When Y3CoAl3 (Cmcm) is calculated with r²SCAN, the largest site-resolved magnetic moment is 1.58 Bohr magnetons, the magnetisation μ0M is 0.00 T, the Fermi-level spin polarization magnitude is 0.00 % and the ferromagnetic stabilization energy relative to the lowest competing magnetic order is -4 meV per magnetic atom.
When PdNi₂Sc₆ (No. 71) (double counting: fixed, bands: r2scan, kelvin: 600) is calculated with r2SCAN+DMFT at 600 K with a fixed double counting, paramagnetic, the paramagnetic DMFT band gap is 0.0 eV and the ratio of the DMFT effective mass to the band mass is 1.02.
In the lab, V2O3 (C2/c) shows a band gap of 0.6 eV (at an unstated temperature). In the lab, V2O3 (corundum, R-3c) shows a density of 4.87 g/cm³ (given as specific gravity). We ran r2SCANh on V2O3 (C2/c) and found that its calculated Eg (direct) is 1.51 eV, its mass per unit volume is 4.97 g/cm^3 and its energy relative to competing phases is -54 meV atom⁻¹.
We ran HSE06 on SiSb (No. 187) and found that its calculated Eg is 1.6 eV.
We ran r2SCANh on SrV4O9 (P4/n) and found that its band gap calculated with the r2SCANh hybrid functional is 3.17 eV and its r²SCANh direct–fundamental gap difference is 0.00 eV.
We ran r2SCAN+rVV10 on K₂TeS₄ (No. 12) and found that its mass per unit volume is 3.00 g/cm^3, its energy relative to competing phases is 12 meV atom⁻¹ and its cohesive energy is 3.13 eV atom⁻¹.
Measurements on V2GeC (P63/mmc) find a density of 6.49 g/cm³ (theoretical density from lattice parameters). We ran r²SCAN on MAX-phase V₂GeC (spin polarisation off) and found that its mass per unit volume is 6.60 g/cm^3, its cohesive energy is 5.75 eV atom⁻¹ and its density of states at the Fermi energy is 0.621 per eV per atom.
We ran r²SCAN on K₂SiN₂(110) (No. 72) and found that its specific surface energy is 0.3 J/m².
We ran r²SCAN on CdAu₂Li(213) (No. 119) and found that its specific surface energy is 0.8 J/m².
We ran r²SCAN on Fe₃Yb₂O₇(0001) (No. 194) and found that its work function φ is 4.0 eV.
We ran r²SCAN on RbNiAs (P4/nmm) and found that its modulus of rigidity (G) is 6 GPa and its Young's modulus E is 16 GPa.
We ran r²SCAN on the (101) surface of LaCuNb2O7 (P4/mmm) and found that its specific surface energy is 0.8 J/m².
We ran HSE06 on Sn₃Ca₂O₈ (No. 12) and found that its calculated Eg is 4.3 eV.
We ran r²SCAN on Ir₂NbTi (No. 123) and found that its ΔHf is -0.8 eV atom⁻¹.
When MgAgF₃ (No. 167) is calculated with HSE06, the calculated Eg (direct) is 4.70 eV and the calculated Eg^SOC is 4.14 eV.
We ran r2SCAN+U on Ni₇Na₂O₁₄ (No. 2) (remark: not an altermagnet) and found that its maximum spin polarization of the current over all directions is 0.00 %, its maximum altermagnetic spin splitting is 0.00 eV and its mean altermagnetic spin-splitting energy ⟨ΔE⟩ is 0.000 eV.